When Sc2In2BN5 (space group R3m) is calculated with DFT-PBEsol, the density is 6.281 g/cm³, the mean distance to the nearest neighbour is 2.167 Å, the lattice constant a is 3.117 Å, the lattice constant c is 37.74 Å and the mean distance from the B site to its 6 nearest neighbours is 2.022 Å.
We ran DFT-PBEsol on spinel CuGa2O4 and found that its density is 6.119 g/cm³, its mean distance to the nearest neighbour is 1.975 Å, its lattice constant a is 8.338 Å and its mean distance from the Cu site to its 4 nearest neighbours is 1.967 Å. Experiment gives CuGa2O4 (Fd-3m) a density of 6.17 g/cm³ (spinel, X-ray density) and a = 8.31 Å (spinel).
We ran DFT-PBEsol on ordered InP0.5As0.5 (space group P3m1) (P3m1 chemical order, 33% hetero-pairs) and found that its density is 5.228 g/cm³, its mean distance to the nearest neighbour is 2.569 Å, its lattice constant a is 4.223 Å and its lattice constant c is 20.70 Å.
We ran DFT-PBE on RuCoIrSi6 (space group P3m1) and found that its density is 6.626 g/cm³, its mean distance to the nearest neighbour is 2.371 Å, its lattice constant a is 3.821 Å, its lattice constant c is 10.32 Å and its mean distance from the Ir site to its 8 nearest neighbours is 2.479 Å.
When β-LiPb is calculated with DFT-PBEsol, the density is 8.262 g/cm³, the mean distance to the nearest neighbour is 3.035 Å, the lattice constant a is 3.504 Å and the mean distance from the Pb site to its 8 nearest neighbours is 3.035 Å. Experimentally, LiPb (Pm-3m) has a = 3.529 Å (CsCl (B2) type, powder, X-ray diffraction).
When Tl2BC2 (space group I4/mmm) is calculated with DFT-PBEsol, the density is 9.864 g/cm³, the mean distance to the nearest neighbour is 1.869 Å, the lattice constant a is 3.658 Å, the lattice constant c is 11.16 Å and the mean distance from the Tl site to its 5 nearest neighbours is 2.572 Å.
We ran DFT-PBEsol on GeSi7 (space group R3m) and found that its density is 2.747 g/cm³, its mean distance to the nearest neighbour is 2.356 Å, its lattice constant a is 3.861 Å, its lattice constant c is 37.82 Å and its mean distance from the Ge site to its 4 nearest neighbours is 2.383 Å.
We ran DFT-r2SCAN on Cd3HgZnSe5 (space group Cc) and found that its density is 6.002 g/cm³, its mean distance to the nearest neighbour is 2.556 Å, its lattice constant a is 7.392 Å, its lattice constant b is 21.41 Å, its lattice constant c is 7.393 Å and its β of the conventional cell is 109.3 °.
When Pt3Cu3SnSb (space group Pmm2) is calculated with DFT-PBE, the density is 13.18 g/cm³, the mean distance to the nearest neighbour is 2.703 Å, the lattice constant a is 4.476 Å, the lattice constant b is 5.935 Å, the lattice constant c is 4.820 Å and the mean distance from the Cu site to its 12 nearest neighbours is 2.815 Å.
We ran DFT-PBE on MgZn2O3 (space group C2) and found that its density is 4.566 g/cm³, its mean distance to the nearest neighbour is 1.991 Å, its lattice constant a is 10.30 Å, its lattice constant b is 4.628 Å, its lattice constant c is 6.523 Å and its β of the conventional cell is 108.1 °.
When quartz (SiO2) (space group P3221) is calculated with DFT-PBE, the density is 2.476 g/cm³, the mean distance to the nearest neighbour is 1.625 Å, the lattice constant a is 5.029 Å, the lattice constant c is 5.518 Å and the shortest distance from Si to another atom is 1.625 Å. In experiments on SiO2 (P3221), the density is 2.65 g/cm³ (β-quartz (low-temperature form, trigonal), 293 K) and a = 4.913, c = 5.405 Å (alpha-quartz, powder XRD).
When Co3Ge2 (space group P-6m2) is calculated with DFT-PBEsol, the density is 8.584 g/cm³, the mean distance to the nearest neighbour is 2.304 Å, the lattice constant a is 3.873 Å, the lattice constant c is 4.796 Å and the mean distance from the Co site to its 11 nearest neighbours is 2.491 Å.